First-principles data

DFT (LDA) predicts that C54 RuAl$_{2}$ (under uniaxial strain of +1% in the [100] direction) (remark: doubtful: the gap is so narrow that the bands may be crossed or inverted) has a computed smallest valence-to-conduction band gap at the same k-point of 1.196 eV.

DFT-PBEsol gives β-silicon nitride (+2.4% biaxial strain parallel to (0001), zero out-of-plane strain) a computed smallest valence-to-conduction band gap at the same k-point of 4.300 eV. Measurements on unstrained Si3N4 (c (cubic), Fd-3m) find a band gap of 4.8 eV.

GLLB-SC predicts that Ca$_{4}$P$_{2}$O [I4/mmm] ((110)-plane biaxial strain: +1.5%) has a computed smallest valence-to-conduction band gap at the same k-point of 3.101 eV.

HSE06@PBE predicts that CsLiH4SO5 [Cm] (+3% biaxial strain in the (001) plane, other dimensions held) has a computed smallest valence-to-conduction band gap at the same k-point of 5.825 eV.

DFT-PBE gives InGaAl2O6 [R3] a computed smallest valence-to-conduction band gap at the same k-point of 3.172 eV.

hybrid DFT (HSE06) gives In$_{2}$PAs [I-42d] (under uniaxial strain of +0.5% in the [001] direction) a computed smallest valence-to-conduction band gap at the same k-point of 0.643 eV.

PBE+D2 predicts that Ge$_{5}$Si$_{7}$ [P3m1] has a computed smallest valence-to-conduction band gap at the same k-point of 0.512 eV.

PBEsol+D3 gives MgGeN$_{2}$ (magnesium germanium nitride) [P3m1] (remark: doubtful: the gap is so narrow that the bands may be crossed or inverted) a computed smallest valence-to-conduction band gap at the same k-point of 0.073 eV. Experimentally, MgGeN2 (Pna21) has a band gap of 4.28 eV (film, optical transmittance).

GW (G₀W₀@PBE) gives GeSi3 [Pmn21] (-1.5% biaxial strain in the (010) plane) a computed smallest valence-to-conduction band gap at the same k-point of 0.809 eV.

DFT (r2SCAN) predicts that ScIn$_{2}$AlN$_{4}$ [P-42m] has a computed smallest valence-to-conduction band gap at the same k-point of 1.976 eV.

GLLB-SC gives Ca3AsPO8 [R3m] a computed smallest valence-to-conduction band gap at the same k-point of 7.478 eV.

DFT-PBEsol predicts that Zn$_{2}$SnGeO$_{6}$ [C2/m] (under uniaxial strain of -1% in the [001] direction) has a computed smallest valence-to-conduction band gap at the same k-point of 1.592 eV.